Simulation summary

rVV10 run on C2 Cl3 N1 (#14), under 1.5 GPa pressure finished: atomic volume = 18.3 A^3/atom
DFT (PBEsol) run on F6 In1 Y1 (#148) finished: atomic volume = 18.6 A^3/atom
RPA@r²SCAN run on Al1 Nb2 W1 (#123) finished: heat of formation = -0.12 eV/atom
DFT (PBEsol) run on InGaP2 (P3m1), -1.5% biaxial strain in the (0001) plane finished: atomic volume = 22.2 A^3/atom
BEEF-vdW run on Ga1 Mn1 Mo4 Se8 (#216), biaxial ε∥ = -1%, (111) plane finished: net magnetization = 0.29 μB/atom
rVV10 run on C26H12Se8 (P-1) finished: lowest Γ-point phonon frequency excluding acoustic modes (imaginary reported as negative) = 24.87 cm^-1
hybrid DFT (HSE06) run on Ge1 N1 O2 Sc1 (#74) finished: mass density = 5.454 g/cm^3, mean nearest-neighbour (NN) spacing = 1.949 Å, lattice parameter a = 5.190 Å, cell parameter along the b axis = 7.347 Å, unit-cell edge length c = 5.225 Å, average distance from the Ge site to its 6 nearest neighbors = 1.918 Å
hybrid DFT (HSE06) run on Hg6Zn4Se2TeS7 (Pm) finished: calculated bandgap energy = 0.16 eV
DFT (PBEsol) run on CaC2-II finished: mass density = 2.274 g/cm^3, mean nearest-neighbour (NN) spacing = 1.687 Å, lattice parameter a = 6.530 Å, cell parameter along the b axis = 4.086 Å, unit-cell edge length c = 7.300 Å, β angle of the conventional unit cell = 106.0 degrees [experiment: density = 2.17 g/cm³ (II, X-ray density), a = 6.6, b = 4.19, c = 7.31 Å (83 K, on the paper's own axes)]
DFT (r2SCAN) run on NbS2 (P63/mmc), started as P63/mmc (remark: doubtful: it includes the strain energy of another functional's geometry) finished: heat of formation = -1.21 eV/atom [experiment: NbS2 (phase not stated): formation enthalpy = -356 kJ/mol (298.15 K)]
DFT (LDA) run on V5Cr3 (P4/mmm) (remark: doubtful: it includes the strain energy of another functional's geometry) finished: heat of formation = -0.05 eV/atom
DFT (PBEsol) run on As3 In1 S6 (#36) finished: atomic volume = 23.0 A^3/atom
DFT (PBEsol) run on Ag3 La1 Sb2 (#164) finished: heat of formation = -0.44 eV/atom
DD-RSH-CAM run on Ge1 Hf2 O8 Sn1 (#65), keeping the Hf2TiGeO8 lattice finished: calculated bandgap energy = 5.27 eV
DFT (r2SCAN) run on 3R-CuInO2, shear strain of +3.38% between the [0001] and [11-20] directions finished: calculated minimum direct band gap = 1.179 eV
DFT (r2SCAN) run on Al1 Co1 Ir1 Ti1 (#93) finished: lattice parameter a = 5.998 Å, unit-cell edge length c = 6.009 Å, mass density = 10.02 g/cm^3, mean nearest-neighbour (NN) spacing = 2.579 Å